Compound, Symmetry, System, Functional, Remark, Volume per atom [Å^3/atom], expt.
ordered Rb₀.₅Li₀.₅Au, P4/mmm, P = 2 GPa, MACE-MPA-0 (machine-learned potential), -, 22.5, -
NbWV₂O₈ (niobium tungsten vanadium oxide), Cmm2, "biaxial ε∥ = +1.2%, (100) plane", SevenNet-0 (machine-learned potential), doubtful: it relaxed to a cell whose proportions differ from the given one's by over 8%, 11.8, -
CsScSeTe, Fmmm, -, DFT-PBEsol, -, 35.2, -
Ir₃Te₅Se, Cm, -, DFT-PBE, -, 23.8, -
Sr3P2As4I4, P3m1, -, DFT-PBE, -, 37.2, -
ScGa₂AlO₆ (scandium gallium aluminum oxide), R3, "ε_[0001] = -2.4%, uniaxial", PET-OMAD-S (machine-learned potential), -, 9.7, -
TiO₂(B), C2/m, -, SevenNet-0 (machine-learned potential), -, 12.2, TiO2 (P42/mnm): volume 10.41 Å³/atom (diffraction)
LaYSc₂O₆ (lanthanum yttrium scandium oxide), Cm, -, PET-OMAD-S (machine-learned potential), -, 13.0, -
GaAl₂PAs₂, P3m1, "ε_[0001] = -1%, uniaxial", SevenNet-l3i5 (machine-learned potential), -, 22.4, -
Ba₂PbSnO₆ (barium lead tin oxide), P4/mmm, -, SevenNet-0 (machine-learned potential), -, 15.6, -
intermetallic MnFeNi₆, P4/mmm, -, DFT-PBE, -, 11.3, -
α-cristobalite SiO₂, -, "biaxial ε∥ = +2.4%, (001) plane", non-SCC DFTB (tight binding), -, 14.3, unstrained SiO2 (P41212): volume 14.35 Å³/atom (diffraction)
ZnSn₃O₄ (zinc tin oxide), P4mm, P = 4.5 GPa, r²SCAN+rVV10, -, 15.2, -
MoO₂Se, P4/mmm, P = 10 GPa, revPBE, -, 17.4, -
ordered Zn₀.₂₅Cd₀.₇₅S, Cm, "ε_[001] = +2%, uniaxial", PBE+D3(BJ), -, 24.0, -
KAuS₅ (potassium gold sulfide), Ibam, -, MACE-MPA-0+D3(BJ) (machine-learned potential), doubtful: it relaxed to a cell whose proportions differ from the given one's by over 8%, 24.8, volume 24.59 Å³/atom (diffraction)
Ca2HfZrO6, P4/mmm, at 10 GPa, DFT-PBE, -, 13.2, -
intermetallic Ni₅Cu₃Sn₄, P3m1, -, SevenNet-0 (machine-learned potential), doubtful: it relaxed to a cell whose proportions differ from the given one's by over 8%, 15.2, -
WVO₄ (tungsten vanadium oxide), Cmmm, -, vdW-DF2, -, 11.4, -
KCr₃O₈ (potassium chromium oxide), C2/m, "ε_[001] = +1%, uniaxial", CHGNet 0.3.0 (machine-learned potential), -, 16.0, unstrained KCr3O8 (C2/m): volume 14.89 Å³/atom (diffraction)
half-Heusler ScPdSb, -, -, DFT-r2SCAN, -, 21.3, -
ordered Ge₀.₁₂₅Si₀.₈₇₅, Cm, input geometry with Cm symmetry, GFN1-xTB (tight binding), -, 22.3, -
ZrSiC₂, P6₃mc, -, DFT-PBE, -, 13.4, -
Al3InP4, P-43m, +0.5% uniaxial strain along [001], PET-OMAD-S (machine-learned potential), -, 21.6, -